Task: estimate the HSE06@PBE result for ZnCd2Se3 in I-4m2.
Answer: calculated energy gap 1.4 eV
In experiments on ZnCd2Se3 (alloy, P63mc), the band gap is 1.99 eV (295 K, photoluminescence).

Q: What does WC give for PbMg in P63/mmc (at the lattice parameters of PtPb)?
A: The calculated energy gap is 0.0 eV.

Q: What does PBEsol0 give for Zn2MgTe3 in Cm (+3% [100] uniaxial strain, lateral dimensions fixed)?
A: The calculated energy gap is 2.6 eV.

Q: What does DFT (PBE) give for IrPdRu2Si2 in P-6m2 (at the lattice parameters of Ru2PdNiSi2)?
A: The calculated energy gap is 0.0 eV.

Q: What does r2SCAN+rVV10 give for ZnPtF6 in R-3?
A: The calculated energy gap is 2.5 eV.

Q: What does DFT (PBE) give for Mo3LiSe6 in P-3m1 (at the lattice parameters of LiTi3Se6)?
A: The calculated energy gap is 0.0 eV.

Task: estimate the DFT (r2SCAN) result for In3PAs2 in Cmc21.
Answer: calculated energy gap 0.5 eV
As measured, In3PAs2 (alloy, F-43m) has a band gap of 0.7 eV (0 K, transmission edge and photoluminescence).

Q: What does DFT (PBEsol) give for ZrPbO2Se in P4/mmm (at 12 GPa)?
A: The calculated energy gap is 0.7 eV.

Task: estimate the r2SCAN+rVV10 result for ordered MoS0.75SeTe0.25 in P3m1.
Answer: calculated energy gap 0.2 eV

Q: What does LAK give for Ta3WO8 in Pmmm (at the lattice parameters of WV3O8)?
A: The calculated energy gap is 0.0 eV.

Q: What does r2SCAN+rVV10 give for NaS2 in P-3m1?
A: The calculated energy gap is 0.0 eV.

Q: What does AM05 give for GaV2O4 in Fd-3m ((110) plane strained biaxially by +1%)?
A: The calculated energy gap is 0.0 eV.

Q: What does hybrid DFT (HSE06) give for rhombohedral Al4C3 in R-3m?
A: The calculated energy gap is 2.2 eV.
Experimentally, it has a band gap of 3.0 eV (approximate value).

Task: estimate the hybrid DFT (HSE06) result for a sheet of PbSe (both in-plane lattice constants changed by +2%).
Answer: calculated energy gap 1.8 eV

Task: estimate the DFT (PBE) result for rock-salt CaO in Fm-3m (at 12 GPa).
Answer: calculated energy gap 3.6 eV
When CaO (Fm-3m) at ambient pressure is measured, the band gap is 7.0 eV.

Task: estimate the DFT (PBEsol) result for Ni2FeMn in I-4m2 (-0.75% uniaxial strain parallel to [100]) (remark: not the ground state).
Answer: calculated energy gap 0.0 eV

Q: What does HSEsol give for GaCuO2 in R3m?
A: The calculated energy gap is 0.0 eV.
Experiment gives GaCuO2 (delafossite) an optical gap of 3.6 eV (direct absorption edge).

Task: estimate the revPBE result for GaY3C in Pm-3m.
Answer: calculated energy gap 0.0 eV

Task: estimate the GW (G₀W₀@PBE) result for wurtzite AlSb.
Answer: calculated energy gap 1.7 eV
Measurements on AlSb (F-43m) find a band gap of 1.68 eV (27 K).

Task: estimate the HSE06@PBE result for ordered Cd0.5Mg0.375Zn0.125Te in I-4m2 (at 1.5 GPa).
Answer: calculated energy gap 2.2 eV

Q: What does DFT (PBEsol) give for 2H-ZnS (+3% uniaxial strain parallel to [1-100])?
A: The calculated energy gap is 2.0 eV.
Experiment gives unstrained ZnS (2H, P63mc) a band gap of 3.91 eV (2 K, gap at Gamma).

Task: estimate the DFT-LDA result for cubic BN.
Answer: calculated energy gap 4.5 eV
Experimentally, it has a band gap of 6.1 eV (cubic).

Task: estimate the HSE06@PBE result for Sr2NaAsI2 in P-6m2.
Answer: calculated energy gap 1.6 eV

Task: estimate the DFT (PBEsol) result for ordered Si2.5Ge0.5C2 in I-4m2.
Answer: calculated energy gap 0.0 eV

Q: What does r2SCAN0 give for ordered Hf0.25Zr0.25Ti0.5O2 in P2?
A: The calculated energy gap is 5.4 eV.

Q: What does RPBE give for GaAgTe2 in R-3m?
A: The calculated energy gap is 0.0 eV.
As measured, GaAgTe2 (chalcopyrite, I-42d) has a band gap of 1.32 eV (direct).

Task: estimate the DFT (PBE) result for NiCoIrAl3 in P4mm.
Answer: calculated energy gap 0.0 eV

Q: What does DFT (r2SCAN) give for Mn3LiKO6 in C2 (at 12 GPa)?
A: The calculated energy gap is 1.0 eV.

Q: What does DFT-LDA give for In3Co in P63/mmc?
A: The calculated energy gap is 0.0 eV.

Q: What does DFT (r2SCAN) give for Pb2SO5 in C2/m?
A: The calculated energy gap is 3.6 eV.

Q: What does DFT (PBEsol) give for PtNiPd2Ge4 in Pm ((100) plane strained biaxially by +1.5%)?
A: The calculated energy gap is 0.0 eV.

Task: estimate the HSEsol result for Mo2ScCsO8 in P-3m1 (+0.5% uniaxial strain parallel to [1-100]).
Answer: calculated energy gap 5.1 eV